At the DFT (r2SCAN) level, Y4InN3 (P63/mmc) shows a density of 5.95 g/cm³, an energy above competing phases of 32 meV/atom, a cohesive energy of 5.76 eV/atom and a states at Fermi level of 0.23 per eV per atom.
At the DFT (r2SCAN) level, Pt3Ta (P21/m, No. 11) shows a magnetic moment of 0.00 μB/atom.
At the learned potential, on a structure that it relaxed and DFT didn't level, the (010) facet of Zn2HgSe3 (Cc, No. 9) shows an adsorption energy of O by a learned potential, on a structure that it relaxed and DFT didn't of 2.20 eV, an adsorption energy of S by a learned potential, on a structure that it relaxed and DFT didn't of 0.78 eV and an adsorption energy of O less that of S by a learned potential, on a structure that it relaxed and DFT didn't of 1.427 eV.
At the the study of a defect in HSE06 (with r2SCAN's lattice and size correction) level, scandium at an interstitial site (Sc_i) in monoclinic Nb2SrO6 shows a defect's deepest level by HSE06, from the nearer band edge of 0.53 eV.
At the r2SCAN+U level, β-Ni2P2O7 shows a density of 4.18 g/cm³ and an energy above competing phases of 10 meV/atom. When it is measured, the density is 4.1698 g/cm³ (β, single crystal, 853 K, X-ray density, high-temperature Weissenberg X-ray).
According to DFT (r2SCAN), the (101) facet of La2C2Se (C2/c, No. 15) has a work function of 2.49 eV.
According to r2SCAN+rVV10, ErAsTe (Pnma, No. 62) has a density of 8.41 g/cm³ and an energy above competing phases of -42 meV/atom.
According to DFT (r2SCAN), SnInCuSe4 (I-4, No. 82) has a shear modulus of 18 GPa and a Young's modulus of 46 GPa.
At the DFT (r2SCAN) level, the (100) surface of tetragonal Mo5Si3 (I4/mcm) shows a surface energy of 2.55 J/m2.
At the r2SCAN+rVV10 level, GaCdBa3 (Cmcm, No. 63) shows a flatness of the equilibrium shape of 1.6, an elongation of the equilibrium shape of 1.14 and a formation energy of a 5 nm particle of -0.149 eV per atom.
According to HSE06 with independent particles, WMo2O6 (P42/mnm) (wavelength: 589) has an electronic permittivity by independent particles on HSE06's bands of 7.17.
According to r2SCAN+rVV10, Ag2SiTe2Se (Cmc21, No. 36) has a hole mass in the heaviest direction of 1.53 mₑ, a holes' distance to the next band at their edge of 0.46 eV, a holes' least distance to the next band, among the states near their edge of 0.20 eV and a distance from the holes' edge to the other spin's of 0.00 eV.
At the DFT (r2SCAN) level, Tl4Ho5 (P63/mcm, No. 193) shows a volume of 27.1 Å³/atom.
According to DFT (r2SCAN), Mg4Mo2O9 (C2/c) (remark: without LO-TO splitting) has a highest zone-center phonon of 803 cm-1.
At the DFT (r2SCAN) level, Al3Fe (P42/mnm, No. 136) shows a shear modulus of 82 GPa and a Young's modulus of 201 GPa. Experimentally, Al3Fe (C2/m) has a Young's modulus of 136 GPa.
At the DFT (r2SCAN) level, Pt2Si2Sb (P63/mmc, No. 194) shows a shear modulus of 42 GPa and a Young's modulus of 114 GPa.
At the r2SCAN+U level, BaPr2NiO5 (Immm) (remark: 4f moments left out) shows a magnetic moment of 0.00 μB/atom.
At the DFT (r2SCAN) level, Cu6La5 (Cmmm, No. 65) (remark: the magnetic order is undecided) shows a magnetic moment of 0.09 μB/atom.
At the DFT (r2SCAN) level, the (001) surface of MgAlSi (Pnma) shows a surface energy of 0.72 J/m2.
According to DFT (r2SCAN), B at infinite dilution in V8C7 (P4332, No. 212) has a heat of solution of B on C's site of 0.32 eV, a heat of solution of B on C's site at saturation of 0.94 eV and a change of volume by one atom of B on C's site of 1.4 Å³.
According to DFT (r2SCAN), SnFe2U2 (P4/mbm, No. 127) has a volume of 19.1 Å³/atom. In the lab, it shows a volume of 18.34 Å³/atom (diffraction).
At the r2SCAN+rVV10 level, SnMnI4 (C2/m, No. 12) shows a formation energy of -0.65 eV/atom.
According to r2SCANh, In5As3Se3 (Cm) has a calculated band gap of 1.22 eV.
According to DFT (PBEsol), L21 InCu2La (compare: mixture) has a volume in PBEsol of 19.42 Å³ per atom and a formation energy in PBEsol of -0.263 eV per atom. Measurements on it find a volume of 20.04 Å³/atom (diffraction).
At the r2SCAN+rVV10 level, Ge3Se4 (P-1, No. 2) shows a magnetic moment of 0.00 μB/atom.
At the a fit to the RPA's screening (on r2SCAN's bands) level, Sn2Lu2O7 (Fd-3m, No. 227) shows an inverse range of the screening of 1.45 Å⁻¹.
At the r2SCAN+rVV10 level, the (110) facet of OsRuHf2 (Fm-3m, No. 225) shows a surface energy of 3.01 J/m2.
At the r2SCAN+rVV10 level, the (10-10) facet of CdSc6Te2 (P-62m, No. 189) shows a surface energy of 1.09 J/m2.
At the DFT (r2SCAN) level, Sn2Pd5Mn3 (R-3m, No. 166) shows a volume of 16.1 Å³/atom.
At the hybrid DFT (HSE06) level, Ru2ThP2 (Pnma, No. 62) shows a complexity factor of the holes in HSE06 of 2.1, a hole mass in HSE06, in the lightest direction of 0.60 mₑ, a hole mass in HSE06, in the heaviest direction of 1.00 mₑ, a least vertical distance from the holes' band to the next, near its edge, in HSE06 of 0.12 eV, an assured complexity factor of the holes in HSE06 of 2.1 and an assured density-of-states mass of the holes in HSE06 of 1.26 mₑ.
According to DFT (r2SCAN), the (210) surface of Ba2CaTeO6 (Fm-3m) has a surface energy of 1.27 J/m2.
According to r2SCAN+rVV10, the (110) facet of Cu2RhTi (P4mm, No. 99) has a surface energy of 1.93 J/m2.